Benchmark for (NH4)2PO3F (Pna21)

### Volume
| source | value | notes |
|---|---|---|
| r²SCAN+rVV10 | 8.79 Å³/atom | calculated |
| lab | 9.03 Å³/atom | 252 K, diffraction |
| lab | 9.03 Å³/atom | 260 K, diffraction |